Computed values

CaZnO₂ (space group P-4m2, tetragonal), (001) in-plane biaxial strain of -0.75% / rigid-ion Morse (force field) (remark: doubtful: it relaxed to a cell whose proportions differ from the given one's by over 8%) / minimum optical phonon frequency ω_min at the Γ point (imaginary modes negative): 171.5 1/cm
C15 CaIr₂ / DFT-r2SCAN / minimum optical phonon frequency ω_min at the Γ point (imaginary modes negative): 59.77 1/cm
rhombohedral BaTiO₃, (0001) in-plane biaxial strain of +1% / DFT-PBE / minimum optical phonon frequency ω_min at the Γ point (imaginary modes negative): 146.4 1/cm / average ε_∞: 5.408 / polarization-averaged long-wavelength refractive index: 2.326 / optical birefringence (extraordinary minus ordinary): -0.166 [observed: unstrained BaTiO3 (P4mm): refractive index = 2.4 (average index), size of the birefringence = 0.064 (single crystal, at 600 nm); unstrained BaTiO3 (tetragonal perovskite, P4mm): electronic permittivity = 5.3 (single crystal, ellipsometry)]
ordered Mg₀.₂₅Zn₀.₇₅O (space group I-42m, tetragonal), (100) in-plane biaxial strain of +3% / rigid-ion Morse (force field) / minimum optical phonon frequency ω_min at the Γ point (imaginary modes negative): 156.2 1/cm
ordered Mg₀.₅Zn₀.₅Cl₂ (space group P2/m, monoclinic) / PBEsol+D3 / minimum optical phonon frequency ω_min at the Γ point (imaginary modes negative): 93.39 1/cm
ordered In₀.₅Sc₀.₂₅Al₀.₂₅N (space group Cm, monoclinic), cell parameters taken from In₂GaAlN₄ / PET-MAD-S 1.6 (machine-learned potential) / minimum optical phonon frequency ω_min at the Γ point (imaginary modes negative): 104.1 1/cm
zincblende ZnS (space group F-43m, cubic), -2% uniaxial strain parallel to [111] / DFT-PBEsol / minimum optical phonon frequency ω_min at the Γ point (imaginary modes negative): 283.5 1/cm / average ε_∞: 6.068 / polarization-averaged long-wavelength refractive index: 2.463 / optical birefringence (extraordinary minus ordinary): -0.026 [observed: unstrained ZnS (F-43m): electronic permittivity = 5.13, refractive index = 2.364 (at 600 nm, minimum deviation in a prism); unstrained ZnS (wurtzite, P63mc): size of the birefringence = 0.02]
ordered Sn₀.₁₂₅Si₀.₃₇₅Ge₀.₅ (space group Amm2, orthorhombic), (001) in-plane biaxial strain of -3% / DFT (LDA) / minimum optical phonon frequency ω_min at the Γ point (imaginary modes negative): 43.40 1/cm
δ-WN, (0001) in-plane biaxial strain of -1.5% / PET-OMAD-S (machine-learned potential) / minimum optical phonon frequency ω_min at the Γ point (imaginary modes negative): 458.0 1/cm
NiAs-type NiTe (space group P63/mmc), -0.5% biaxial strain in the (0001) plane / DFT-PBEsol / minimum optical phonon frequency ω_min at the Γ point (imaginary modes negative): 105.5 1/cm
HfTi2NiSi4 (space group Pm) / PET-OMat-S (machine-learned potential) / minimum optical phonon frequency ω_min at the Γ point (imaginary modes negative): 111.5 1/cm
VTa3Si4 (space group Pmmm) / PET-OMat-S (machine-learned potential) / minimum optical phonon frequency ω_min at the Γ point (imaginary modes negative): -84.04 1/cm
Ge2Si (space group I-4m2), -2% biaxial strain in the (110) plane / rev-vdW-DF2 / minimum optical phonon frequency ω_min at the Γ point (imaginary modes negative): 76.39 1/cm
CaSnZr₂O₆ (space group P4/mmm, tetragonal) / DFT-PBE / minimum optical phonon frequency ω_min at the Γ point (imaginary modes negative): -172.7 1/cm
antifluorite Li₂O, (001) in-plane biaxial strain of +2.4% / DFT-PBE / minimum optical phonon frequency ω_min at the Γ point (imaginary modes negative): 396.4 1/cm / average ε_∞: 2.939 / polarization-averaged long-wavelength refractive index: 1.714 / optical birefringence (extraordinary minus ordinary): 0.006 [observed: unstrained Li2O (Fm-3m): electronic permittivity = 2.68 (infrared reflectivity), refractive index = 1.644 (at 589 nm, handbook value)]
ordered Hg₀.₅Zn₀.₅Se₀.₅Te₀.₅ (space group R3m, rhombohedral) / RPBE / minimum optical phonon frequency ω_min at the Γ point (imaginary modes negative): 18.63 1/cm
Zr₃N₄ (space group Fd-3m, cubic) / DFT-r2SCAN / minimum optical phonon frequency ω_min at the Γ point (imaginary modes negative): 78.30 1/cm / optical birefringence (extraordinary minus ordinary): 0.000
InAlO3 (space group R32) / SevenNet-0 (machine-learned potential) / minimum optical phonon frequency ω_min at the Γ point (imaginary modes negative): 140.2 1/cm
Ge3As4 (space group I-43d), -0.8% biaxial strain in the (001) plane / SevenNet-l3i5+D3(BJ) (machine-learned potential) / minimum optical phonon frequency ω_min at the Γ point (imaginary modes negative): 22.65 1/cm
LaF₃ (space group P-3m1, trigonal), at 12 GPa / DFT-PBEsol / minimum optical phonon frequency ω_min at the Γ point (imaginary modes negative): 72.05 1/cm
Ge₆C₅ (space group C2/m, monoclinic) / MACE-MPA-0 (machine-learned potential) / minimum optical phonon frequency ω_min at the Γ point (imaginary modes negative): -262.0 1/cm
HfVN₂ (space group P-6m2, hexagonal) / DFT-PBEsol / minimum optical phonon frequency ω_min at the Γ point (imaginary modes negative): 157.7 1/cm
BiTe (space group Fm-3m, cubic), (110) in-plane biaxial strain of +1.5% / DFT (LDA) / minimum optical phonon frequency ω_min at the Γ point (imaginary modes negative): 97.41 1/cm
CaGaAlTe₄ (space group I222, orthorhombic) / MACE-MPA-0 (machine-learned potential) / minimum optical phonon frequency ω_min at the Γ point (imaginary modes negative): 42.56 1/cm
FeCo₂Pt (space group Fm-3m, cubic) / PET-OMat-S (machine-learned potential) / minimum optical phonon frequency ω_min at the Γ point (imaginary modes negative): 159.6 1/cm
ScAg₃C (space group Pm-3m, cubic) / MACE-MPA-0 (machine-learned potential) / minimum optical phonon frequency ω_min at the Γ point (imaginary modes negative): -86.29 1/cm
CuAlSSe (space group Cc) / SevenNet-0 (machine-learned potential) / minimum optical phonon frequency ω_min at the Γ point (imaginary modes negative): 66.47 1/cm
rock-salt NbC (space group Fm-3m), +1.5% biaxial strain in the (001) plane / MEAM (force field) / minimum optical phonon frequency ω_min at the Γ point (imaginary modes negative): 508.6 1/cm
SrCd₂As₂ (space group P-3m1, trigonal), cell parameters taken from SrCd₂Sb₂ / DFT-PBE / minimum optical phonon frequency ω_min at the Γ point (imaginary modes negative): 48.17 1/cm
Ba₂Si (space group Fm-3m, cubic) / r2SCAN+D3(BJ) / minimum optical phonon frequency ω_min at the Γ point (imaginary modes negative): 79.22 1/cm
C (space group Fmmm, orthorhombic), shear strain of +4.5% between the [010] and [001] directions / rVV10 / minimum optical phonon frequency ω_min at the Γ point (imaginary modes negative): 861.5 1/cm
HfSi2GeO8 (space group P-1) / MACE-MPA-0 (machine-learned potential) / minimum optical phonon frequency ω_min at the Γ point (imaginary modes negative): 100.4 1/cm